rhombohedral Ti2Sn3C5 [R3m] by DFT-r2SCAN → E_form 0.26 eV/atom
ScAl2N3 [I-4m2], -2.25% uniaxial strain along [100] by DFT-PBEsol → lowest optical phonon frequency at Γ (imaginary shown as negative) 193.1 cm-1, directionally averaged lattice thermal conductivity κ_L at room temperature 90.12 W/mK, κ_lat ⊥ c at room temperature 113.0 W/mK, average κ_L at room temperature (isotopically pure) 90.18 W/mK
trigonal Zr4Si2CN [P-3m1], -0.75% equibiaxial strain in (0001) by DFT-PBEsol (remark: without LO-TO splitting) → highest-frequency Γ mode without LO–TO splitting 585 cm-1
In2GaF5 [I4mm] by rVV10 → volume 19.9 Å3/atom
ScKF4 [P4/mmm], on the lattice of ScAgF4 by DFT-r2SCAN → average nearest-neighbour interatomic distance 2.205 angstrom, ⟨d⟩ from the K site to its 8 NNs 2.524 angstrom
orthorhombic LiGeNO [Pmmn] by MACE-MPA-0+D3(BJ) (machine-learned potential) (remark: without LO-TO splitting) → highest-frequency Γ mode without LO–TO splitting 642 cm-1
orthorhombic InAlPSb [P222_1] by GAM → E_form 0.16 eV/atom
hexagonal WMoS4 [P-6m2], -3% [11-20] uniaxial strain, lateral dimensions fixed by DFT (LDA) → calculated lowest direct bandgap 1.659 eV; vs measured: unstrained Mo0.5W0.5S2 (alloy, 2H, P63/mmc): smallest direct gap = 1.94 eV (80 K, reflectance spectroscopy)
cubic CaF2 [Fm-3m], ε_[110] = -1%, uniaxial by DFT-PBEsol → static dielectric constant ε_0 8.0; vs measured: unstrained CaF2 (fluorite, Fm-3m): static permittivity = 6.81 (at 1 MHz)
tetragonal K2TeBr4 [I4/mmm] by BEEF-vdW → C33 18.60 GPa, C44 3.24 GPa, Poisson's ratio (Hill) 0.292, isotropic aggregate V_P 2.314 km s⁻¹, polycrystalline shear wave velocity 1.255 km s⁻¹, Debye temperature Θ_D from the average sound velocity 123.0 K
tetragonal MgAl2Se4 [P-42m] by HISS → calculated energy gap 3.54 eV
Pt2Mo-type MoNi2, -4.5% equibiaxial strain in (001) by DFT-r2SCAN → lowest optical phonon frequency at Γ (imaginary shown as negative) 180.7 cm-1
tetragonal SnGe6Si [I-4], +3% equibiaxial strain in (001) by SevenNet-0 (machine-learned potential) (remark: without LO-TO splitting) → highest-frequency Γ mode without LO–TO splitting 292 cm-1
rhombohedral Ca2LaTaO6 [R-3] by HSE06+BSE (remark: doubtful) → binding energy E_b of the lowest-energy direct exciton 0.871 eV, excitation energy of the lowest-lying bright excitonic state 4.699 eV, refractive index at 589 nm including excitonic effects 2.151
tetragonal ZnCd4S4Te [I-4] by MACE-MPA-0 (machine-learned potential) → lowest optical phonon frequency at Γ (imaginary shown as negative) 49.18 cm-1
LaAl2Si2 [P-3m1], +3% biaxial strain in the (0001) plane, other dimensions held by HISS (remark: without LO-TO splitting) → highest-frequency Γ mode without LO–TO splitting 347 cm-1
Hf2Sn3S10 [P-3m1] by r2SCAN+rVV10 → calculated lowest direct bandgap 1.986 eV
Bi4SOSe2Cl4 [Cm], +3% uniaxial strain along [001] by rVV10 → calculated energy gap 1.37 eV
trigonal GaAl3AsBi3 [P3m1] by DFT-HSE06 → calculated energy gap 0.00 eV
CoBiS4 [C2/m] by r2SCAN+rVV10 → E_form -0.27 eV/atom
trigonal NbHf5C6 [P-3m1] by DFT-r2SCAN → calculated density 11.93 g/cm^3, average nearest-neighbour interatomic distance 2.296 angstrom, lattice parameter along the a axis 3.260 angstrom, cell length c 15.98 angstrom, ⟨d⟩ from the Hf site to its 6 NNs 2.313 angstrom
MgYCu2Ga2 [P-3m1] by DFT-r2SCAN → E_form -0.43 eV/atom
rhombohedral Sr2PAt [R-3m] by HSE03 → calculated energy gap 2.23 eV
tetragonal Ca3PN3 [P4/mmm], at the lattice parameters of Ca3BN3 by HSEsol (remark: without LO-TO splitting) → highest-frequency Γ mode without LO–TO splitting 1197 cm-1
L12 TiIr3 [Pm-3m], -2% biaxial strain in the (111) plane by DFT-PBEsol → lowest optical phonon frequency at Γ (imaginary shown as negative) 136.4 cm-1
monoclinic PbCd2Te3 [Cc] by HISS+SOC → calculated lowest direct bandgap 1.860 eV, orientationally averaged effective hole mass (harmonic average) 0.578 mₑ
Ta2Se [P4/nmm] by HSE06+D3(BJ) → average DOS within approximately ±0.4 eV of the Fermi level 0.397 states/eV per atom
PbHfSe3 [P-1] by optPBE-vdW (remark: doubtful: the gap is so narrow that the bands may be inverted) → electron band mass 0.31 mₑ
Zr3Si3N8 [R-3m] by r2SCAN+rVV10 → E_form -1.20 eV/atom
Fe2Ni3Pt [P4/mmm] by DFT (LDA) (remark: doubtful: it includes the strain energy of another functional's geometry) → E_form -0.01 eV/atom
trigonal HfMoS3Te [P3m1] by r2SCAN+rVV10 → lowest optical phonon frequency at Γ (imaginary shown as negative) 23.23 cm-1
titanite-type CaGe2O5 [C2/c] by DFT-r2SCAN → calculated energy gap 3.47 eV